{"formula": "ZnCu2Ni", "sg": "No. 123", "xc": "DFT (r2SCAN)", "average volume per atom [Å3/atom]": 11.6, "expt.": "volume 12.01 Å³/atom (diffraction)"}
{"formula": "GaC", "sg": "No. 194", "case": "keeping the NbC lattice", "xc": "WC", "near-Fermi-level density of states (DOS, window half-width ≈ 0.2 eV) [states/eV per atom]": 0.475, "Fermi-surface average of vF [10⁵ m/s]": 6.072}